DFT results

zinc-blende CdS (space group F-43m, #216), at 2 gigapascals | PBEsol | mean atomic volume 24.1 Å3/atom [experimental value: CdS (F-43m) at ambient pressure: volume 24.81 Å³/atom (diffraction)]
KNbO₃ (space group P4mm, #99), biaxial ε_∥ = +1.5%, (001) plane | MS2 | computed lowest direct band-gap energy E_dir 2.567 eV
sphalerite (ZnS), biaxial ε_∥ = -1%, (111) plane | PBE0@PBE | computed bandgap 4.10 eV [experimental value: unstrained ZnS (zincblende, F-43m): band gap 3.66 eV (300 K, direct)]
InLiO (space group P4₂22, #93), at 8 gigapascals | LDA | DOS within ~0.4 eV of E_F 0.316 states/eV per atom
AlLaFe2O6 (space group R3) | mBJ | net spin moment 0.00 μB/atom
La₂RuAlO₆ (space group P4/mmm, #123), at 1.5 gigapascals | PBE (remark: doubtful) | net spin moment 0.06 μB/atom
GeSe, freestanding sheet, lattice fixed to that of SnSe | HSE06@PBE | computed bandgap 1.96 eV
Hf₃CN₂ (space group P2₁/m, #11) | r2SCAN | cell parameter a 5.584 Å | b 3.221 Å | unit-cell edge length c 7.881 Å | density ρ 13.48 g/cm³ | avg. NN distance r_NN 2.253 Å | lattice parameter β (conventional cell) 90.03 degrees
monoclinic CsHSO₄, biaxial ε_∥ = -1.5%, (100) plane | PBE | mean atomic volume 17.3 Å3/atom [experimental value: unstrained CsHSO4 (P21/c): volume 16.34 Å³/atom (diffraction)]
DyNbS₄ (space group I-4m2, #119), at 3 gigapascals | revTPSS (remark: doubtful) | DOS within ~0.2 eV of E_F 0.873 states/eV per atom
Pb5Ge11 (space group P3m1), +1% biaxial strain in the (0001) plane | PET-OMat-S (machine-learned potential) | strain energy per atom 1.659 meV/atom | average in-plane stress (tensile positive) 0.881 GPa
PdAuAg₆ (space group P4/mmm, #123), biaxial ε_∥ = -1.6%, (001) plane | PBEsol | mean atomic volume 16.3 Å3/atom
CuInGaO4 (space group R3m) | PBE | formation energy per atom -1.30 eV/atom
quartz (SiO₂) (space group P3₂21, #154) | LAK | computed bandgap 6.55 eV [experimental value: band gap 9.0 eV (quartz, approximate)]
Ag₂TaNbO₆ (space group R-3, #148) | PBE | formation energy per atom -1.90 eV/atom
Cd₃Bi₂S₂Cl₈ (space group C2/m, #12) | PET-OMAD-S+D3(BJ) (machine-learned potential) (remark: without LO-TO splitting) | highest phonon wavenumber at q = 0 (without LO–TO splitting) 355 cm⁻¹
Cd3Hg2Te5 (space group R3m) | PBE | mean atomic volume 36.5 Å3/atom
ScTaSe₂Te₂ (space group P-6m2, #187) | PBE+D3(BJ) | formation energy per atom -0.72 eV/atom
Pt₃Te₂, freestanding sheet | PBE (remark: doubtful) | DOS within ~0.2 eV of E_F 0.344 states/eV per atom
TaTiSe₄ (space group P-6m2, #187) | PBE+D3(BJ) | formation energy per atom -0.91 eV/atom
BiAs3Se3Te3, sheet | r2SCAN | orientationally averaged effective hole mass (harmonic average) 0.368 m₀
WSeTe, freestanding sheet | HSE06 (remark: doubtful) | ionization energy 4.94 eV
ordered KCl₀.₅Br₀.₅ (space group C2/m, #12), +2.25% shear deformation between [100] and [010] | optB88-vdW | electron band mass 0.40 m₀
GeSSe (space group P3m1, #156) | PET-MAD-S 1.6+D3(BJ) (machine-learned potential) | elastic tensor component C44 8.66 GPa